DFT results

Ag10Cu2Sn3Sb [Pm] by revPBE+D3(BJ) (remark: doubtful: it includes the strain energy of another functional's geometry) -> ΔEf -0.01 eV atom⁻¹
Ti9Nb [P-6m2], uniaxial strain ε = +1.5% along [0001] by r²SCAN -> average strain perpendicular to the loading direction -0.414 %
LiMgAuSn [F-43m] by LDA -> V/N 17.5 Å^3/atom [lab value: volume = 16.89 Å³/atom (diffraction)]
Li2PdO2 [Immm], +2% biaxial strain parallel to (100) by PET-OMat-S (machine-learned potential) -> V/N 11.0 Å^3/atom [lab value: unstrained Li2PdO2 (Immm): volume = 10.41 Å³/atom (diffraction)]